formula  symmetry  system  measured  functional  polycrystalline longitudinal elastic wave velocity vl [km s⁻¹]  transverse wave speed cT in a polycrystalline solid [km s⁻¹]  elastic-constant Debye temperature TD [K]
3C-carborundum  -  -  longitudinal speed of sound = 11.2 km/s (cubic), Debye temperature = 1200 K (3C); SiC (phase not stated): transverse speed of sound = 7485 m/s, or 7.485 km/s (ceramic)  PBEsol+D3(BJ)  12.15  7.643  1151
AlGaInSb3  No. 9  -  -  PET-OMat-S (machine-learned potential)  3.883  2.185  227.8
AuCu3-type Sn3Y  No. 221  same cell size and shape as YPb3  unstrained Sn3Y (Pm-3m): Debye temperature = 210 K (calorimetric)  LDA  2.955  1.352  151.2
lanthanum mononitride (LaN)  No. 225  same cell size and shape as HoN  unstrained LaN (B1, Fm-3m): Debye temperature = 300 K (calorimetric, computed per mole of metal atoms only, low-temperature specific heat)  PET-OMat-S (machine-learned potential)  6.549  2.818  388.9
K2TaBiO6  Fm-3m  -  -  MACE-MPA-0 (machine-learned potential)  6.008  3.632  491.9
WFe7  No. 229  -  -  MACE-MPA-0 (machine-learned potential)  5.724  2.970  430.8
c-boron nitride  -  -  longitudinal speed of sound = 16420 m/s, or 16.42 km/s (zincblende, orientational average, from measured elastic moduli), transverse speed of sound = 11200 m/s (zinc blende, orientational average, inelastic X-ray scattering), Debye temperature = 1700 K (zincblende)  GFN1-xTB (tight binding)  15.76  10.13  1835
YRuBi  F-43m  -  -  SevenNet-0 (machine-learned potential)  3.614  1.687  195.2
B2 CuSc  No. 221  -  -  PET-OMAD-S (machine-learned potential)  5.152  2.734  357.1
B3P2N  No. 36  -  -  PBEsol  11.97  7.652  1179
InC  No. 225  same cell size and shape as InN  -  SevenNet-l3i5 (machine-learned potential)  5.688  2.280  326.4
hcp Ag  P63/mmc  started as hcp  Ag (Fm-3m): transverse speed of sound = 1610 m/s (298 K); Ag (phase not stated): longitudinal speed of sound = 3.65 km/s (bulk (plate) velocity), Debye temperature = 225 K (limit as T approaches 0 K)  PBEsol  3.909  1.817  238.4
In2Sc2YN5  No. 1  -  -  PBEsol  7.173  4.113  588.4
AlGaNAs  No. 25  -  -  PBE  5.964  3.274  426.4
Li2LaIn  Fm-3m  -  -  MACE-MPA-0 (machine-learned potential)  4.480  2.706  317.1
Tl3Gd  No. 221  -  -  PET-OMat-S (machine-learned potential)  2.549  1.380  151.2